DFT (LDA) gives VReTe4 [P-6m2] (at 0.5 GPa) a N(E) within ~0.2 eV of E$_{F}$ of 0.693 states/eV per atom, a spin polarisation in the vicinity of the Fermi level of -31.97 % and a largest on-site spin moment of 0.909 μ_B.
PBE+D3(BJ) gives ordered Sn$_{0.5}$Si$_{0.5}$O$_{2}$ [I$\bar{4}$] (ε$_{biax}$ = +1% in the (110) plane, all other strains zero) an average electron effective mass of 0.61 mₑ.
DFT (PBE) gives wurtzite CdS [P63mc] (+2% biaxial strain in the (0001) plane) an out-of-plane strain normal to (0001) of -1.725 %.
SevenNet-l3i5+D3(BJ) (machine-learned potential) gives TaNbSb2 [Imm2] (remark: doubtful: it relaxed to a cell whose proportions differ from the given one's by over 8%) a bulk modulus of 139 GPa.
DFT (PBEsol) predicts that zinc blende BP (ε$_{biax}$ = +2.4% in the (110) plane, all other strains zero) (remark: without LO-TO splitting) has a top zone-centre optical mode of 786 cm-1. In experiments on unstrained BP (zinc blende, F-43m), the highest zone-centre phonon is 794 cm⁻¹ (300 K, Raman scattering).
PBEsol+D3(BJ) gives Hg$_{2}$SrAs$_{2}$ [P$\bar{3}$m1] a N(E) within ~0.2 eV of E$_{F}$ of 0.074 states/eV per atom.
DFT (PBEsol) predicts that GaLiAsCl [I2$_{1}$2$_{1}$2$_{1}$] (+1% (010) biaxial strain) has a V/N of 22.4 Å³ per atom.
PET-OMAD-S (machine-learned potential) gives PdSe [F$\bar{4}$3m] an energy difference ΔE with respect to the P42/m phase of 238.3 meV atom⁻¹.
DFT (PBEsol) gives AlFe$_{2}$Mn [I4/mmm] a V/N of 11.0 Å³ per atom.
RPBE predicts that ScSi$_{2}$VO$_{8}$ [I$\bar{4}$m2] has an E$_{form}$ of -2.40 eV atom⁻¹.
DFT (PBEsol) gives L11 CuNi [R$\bar{3}$m] a N(E) within ~0.2 eV of E$_{F}$ of 0.852 states/eV per atom and an average Fermi velocity of 3.478 10⁵ m/s.
HSE06@PBE gives SnZrBa$_{2}$O$_{6}$ [Fm$\bar{3}$m] (pressurized to 8 GPa) a calculated direct band gap of 6.566 eV. Experimentally, BaZr0.5Sn0.5O3 (alloy, Pm-3m) at ambient pressure has a band gap of 4.2 eV (UV-vis diffuse reflectance at room temperature).
TPSS gives SrBa$_{2}$O$_{3}$ [P$\bar{3}$m1] (pressurized to 1 GPa) a calculated direct band gap of 2.584 eV.
DFT (PBEsol) predicts that Mo3Mn3Pt2 [P-6m2] (+0.8% uniaxial strain along [1-100]) has a lattice constant a of 5.466 Å, a lattice constant c of 4.216 Å, a mass density of 12.90 g/cm³, an average distance from each atom to its closest neighbor of 2.565 Å, a smallest first-neighbour distance of molybdenum of 2.563 Å and a d$_{max}$ from Mo to its first coordination shell of 2.888 Å.
LAK gives WCa$_{2}$TeO$_{8}$ [I$\bar{4}$] an E$_{form}$ of -2.50 eV atom⁻¹.
DFT (PBEsol) predicts that Cu$_{12}$As$_{4}$S$_{13}$ tennantite (+1% (001) biaxial strain) has a N(E) within ~0.4 eV of E$_{F}$ of 0.340 states/eV per atom, an elastic strain energy of 0.652 meV atom⁻¹ and a mean in-plane stress σ$_{∥}$ (positive = tensile) of 0.737 GPa.
DFT (PBE) gives GeC [R$\bar{3}$m] (using the SiC cell parameters) (remark: without LO-TO splitting) a top zone-centre optical mode of 1036 cm-1.
DFT (PBEsol) predicts that cubic SrZrO3 [Pm-3m] has a calculated direct band gap of 3.557 eV.
DFT (PBEsol) predicts that NbLaBa$_{2}$O$_{6}$ [C2/m] (+2% (001) biaxial strain) has a V/N of 16.3 Å³ per atom. Measurements on unstrained NbLaBa2O6 (C2/m) find a volume of 16.10 Å³/atom (diffraction).
DFT (r2SCAN) predicts that IrPdGe2 [P21] (remark: doubtful: it includes the strain energy of another functional's geometry) has an E$_{form}$ of -0.19 eV atom⁻¹.
DFT (PBEsol) gives BaCs$_{4}$Br$_{6}$ [R$\bar{3}$c] a calculated E$_{g}$ of 4.54 eV.
MACE-MPA-0 (machine-learned potential) predicts that W$_{3}$V$_{2}$TiN$_{6}$ [Imm2] (+1.5% uniaxial deformation along [001]) has a V/N of 9.5 Å³ per atom.
SevenNet-l3i5 (machine-learned potential) predicts that ZnCd$_{5}$S$_{5}$Se [P2] (-3% uniaxial deformation along [001]) has an elastic strain energy of 2.250 meV atom⁻¹ and a uniaxial stress (tension positive) of -0.893 GPa.
PET-OMat-S (machine-learned potential) gives SrAg2As2 [P4/nmm] a frequency of the lowest Γ-point optical mode (negative values denote imaginary frequencies) of 40.06 cm-1.
DFT (PBE) gives NbNaS$_{2}$ [P6$_{3}$/mmc] an elastic modulus C$_{33}$ of 125.2 GPa and an elastic modulus C$_{44}$ of 40.71 GPa.
EAM (force field) gives Ni$_{2}$PdCo$_{2}$Fe$_{5}$ [P4/mmm] (remark: doubtful: it relaxed to a cell whose proportions differ from the given one's by over 8%) a Voigt–Reuss–Hill shear modulus of 53.14 GPa, a Young's modulus E in the Hill approximation of 143.3 GPa, an elastic modulus C$_{11}$ of 190.2 GPa, an elastic modulus C$_{12}$ of 151.2 GPa, an elastic modulus C$_{13}$ of 145.9 GPa and an elastic modulus C$_{33}$ of 163.7 GPa.
PET-OMat-S (machine-learned potential) gives GaBP$_{2}$ [P$\bar{3}$m1] (remark: doubtful: it relaxed to a cell whose proportions differ from the given one's by over 8%) an E$_{form}$ of 0.25 eV atom⁻¹.
DFT (PBEsol) predicts that CaBa$_{3}$As$_{2}$O [P4/mmm] has a V/N of 34.3 Å³ per atom.
rev-vdW-DF2 predicts that TiPbCO [P3m1] has a mass density of 7.193 g/cm³, an average distance from each atom to its closest neighbor of 2.054 Å, a lattice constant a of 3.420 Å, a lattice constant c of 6.450 Å and an average distance from the Ti site to its 4 nearest neighbors of 2.006 Å.
PET-OMAD-S (machine-learned potential) gives TaSiC2 [Pm] an E$_{form}$ of 0.06 eV atom⁻¹.
DFT (PBE) predicts that TiCdCl$_{6}$ [R$\bar{3}$m] (remark: doubtful: it includes the strain energy of another functional's geometry) has an E$_{form}$ of -1.39 eV atom⁻¹.
rev-vdW-DF2 gives PbGe [F$\bar{4}$3m] (remark: without LO-TO splitting) a top zone-centre optical mode of 169 cm-1.